DFT results

crystal	symmetry	measured	functional	compression modulus [GPa]
Sr2CaTeO6	P21/c	-	r2SCAN+rVV10	125
Cu$_{3}$ScO$_{6}$	P$\bar{3}$m1	-	r2SCAN	132
BaSiO3	P21/c	-	r2SCAN+rVV10	78
Cs$_{3}$Pd$_{2}$Hg$_{7}$	I4/mmm	-	r2SCAN+rVV10	25
Bi2Fe4O9	Pbam	bulk modulus 74 GPa (X-ray diffraction in a diamond anvil cell)	r2SCAN+U	89
ErMo2Al4	I4/mmm	-	r2SCAN	143
Zr2Nb2C3	R-3m	-	r2SCAN	227
YIr$_{2}$B$_{2}$	Fddd	-	r2SCAN	210
HfTaMn	Imma	-	r2SCAN	129
Mn11Pd21	P4/mmm	-	r2SCAN	152
Pd48GaP15	Cm	-	r2SCAN	154
Zr$_{4}$PbC$_{2}$	Cmcm	-	r2SCAN	152
Mg$_{2}$ZnTe$_{3}$	Cc	-	r2SCAN	41
Cu$_{2}$HgO$_{4}$	I4$_{1}$/a	-	r2SCAN	142
Hg2CdTe3	Imm2	-	r2SCAN+rVV10	43
Ba$_{2}$NiZn	R3m	-	r2SCAN+rVV10	18
nickel orthoborate kotoite	-	-	r2SCAN+U	168
tetragonal Mg₂Rh₅ZnB₂	P4/mbm, No. 127	-	r2SCAN	191
Re$_{5}$Co$_{2}$	R$\bar{3}$m	-	r2SCAN	304
ZnGeAsP	Cc	-	r2SCAN+rVV10	80
Y2ZnSi3	Imm2	-	r2SCAN	95
PrMgGe	I4/mmm	-	r2SCAN	64
CeSiO	Cmcm	-	r2SCAN	65
rubidium aluminum tungstate (RbAlW$_{2}$O$_{8}$)	P$\bar{3}$m1	-	r2SCAN+U	40
Y$_{2}$Zr$_{3}$Ge$_{4}$	Pnma	-	LDA	118
La$_{8}$P$_{4}$Se$_{3}$	C2/m	-	r2SCAN+rVV10	69
MgPtIn$_{4}$	I4/mcm	-	r2SCAN+rVV10	76
Gd$_{2}$SeBr$_{2}$	R$\bar{3}$m	-	r2SCAN+D4	26
SrCu$_{2}$O$_{4}$	I4$_{1}$/a	-	PBEsol	119
GdOs$_{2}$Al$_{2}$B	P4/mmm	-	r2SCAN	169
LaNi2AsN	Cmcm	-	r2SCAN	148
Mn$_{3}$Fe$_{9}$Rh	P1	-	r2SCAN	133